Calculated properties

Formula; Symmetry; System; Method; Remark; Result; lab value
inverse Heusler CoFe2Ga; -; -; BEEF-vdW; -; "spin magnetic moment μS on the iron atom 2.64 Bohr magnetons; spin magnetic moment μS on the cobalt atom 1.30 Bohr magnetons"; -
CHf2Sn MAX phase; P63/mmc, No. 194; -; r2SCAN0; -; "cell parameter a 3.312 Å; lattice parameter c 14.469 Å"; a = 3.321, c = 14.37 Å (211 MAX phase, hexagonal, powder, 300 K, energy-dispersive synchrotron XRD)
monoclinic La2O7Ti2; -; on the r2SCAN structure; DD-r2SCANH with spin-orbit coupling; -; calculated Eg (direct) 5.04 eV; band gap 3.8 eV (monoclinic perovskite)
tetragonal BaO4W; -; -; LDA; of the electrons alone, at long wavelengths; "refractive index 1.91; birefringence magnitude 0.00500"; refractive index 1.84 (tetragonal, at 1064 nm)
rock salt CaSe; Fm-3m, No. 225; -; PBE0; -; "ω_max(Γ) with LO-TO splitting 264 cm-1; νLO(Γ) 264 cm-1"; zone-centre LO phonon 220 cm⁻¹
spinel CdS4Sc2; -; on the r2SCAN structure; G₀W₀@PBE; -; calculated Eg 2.28 eV; optical gap 2.3 eV (spinel, optical absorption)
Li2O4W-I; -; -; rVV10; -; V/N 13.7 Å³ per atom; volume 13.61 Å³/atom (diffraction)
Ga3Rh; P42/mnm, No. 136; -; SCAN; -; V/N 17.1 Å³ per atom; Ga3Rh (Cmc21): volume 15.56 Å³/atom (diffraction)
Ba3Cs2O14P4; P212121, No. 19; -; r2SCAN+D3; -; calculated Eg (direct) 5.62 eV; -
phenakite (Be2O4Si); -; -; r²SCAN; -; formation energy from the elements -3.01 eV atom⁻¹; formation enthalpy -2144.3 kJ/mol (298 K)
MnSn2; I4/mcm, No. 140; -; PBE0; -; V/N 22.3 Å³ per atom; volume 20.13 Å³/atom (diffraction)
bunsenite (NiO); -; -; PBE+U; -; spin magnetic moment μS on the nickel atom 1.69 Bohr magnetons; ordered moment 2 μB (for Ni, bulk)
zircon GdO4V; -; -; HSEsol; -; calculated Eg (direct) 4.62 eV; -
B4Re; P63/mmc, No. 194; -; vdW-DF3-opt2; -; "c33 1009 GPa; c44 171 GPa; c66 222 GPa"; -
GaF3; R-3c; on the r2SCAN structure; HISS; -; calculated Eg 9.11 eV; band gap 9.6 eV (rhombohedral)
B6Ba2H4O13; P21, No. 4; -; revPBE+D3; -; V/N 10.0 Å³ per atom; volume 9.86 Å³/atom (296 K, diffraction)
B2 RuGa; Pm-3m; -; PET-MAD (a learned potential that was trained on r2SCAN), at its own relaxed structure and not DFT's; -; V/N 13.5 Å³ per atom; volume 13.64 Å³/atom (diffraction)
dwornikite (NiSO4·H2O); -; -; PBE0; -; "polycrystalline shear modulus G 35.7 GPa; effective isotropic Young modulus Y 90.4 GPa; Poisson's ratio (polycrystalline average) 0.265; c11 157 GPa; c12 67.5 GPa; c13 35.7 GPa"; -
Mg3Sb2; P-3m1; -; HSE06, corrected for spin-orbit coupling; -; formation energy from the elements -0.48 eV atom⁻¹; formation enthalpy -68 kcal/mol
AuCl4Rb; C2/c, No. 15; -; vdW-DF3-opt2; -; calculated Eg 1.80 eV; optical gap 2.37 eV (layered ABX4 type, monoclinic, powder absorption spectroscopy)
rock salt BrNa; -; on the r2SCAN+rVV10 structure; RPA; on PBEsol's orbitals, and not r²SCAN's; bulk modulus K 22 GPa; bulk modulus 19.9 GPa (rocksalt, 293 K)
trirutile CoO6Sb2; -; -; r2SCAN+D3; -; spin magnetic moment μS on the cobalt atom 2.56 Bohr magnetons; ordered moment 3.3 μB (powder, for Co, neutron diffraction)
Cl3Y; C2/m, No. 12; -; HSEsol; -; calculated Eg (direct) 6.38 eV; -
hexagonal SZn; -; -; revPBE+D3; -; V/N 19.2 Å³ per atom; volume 19.81 Å³/atom (diffraction)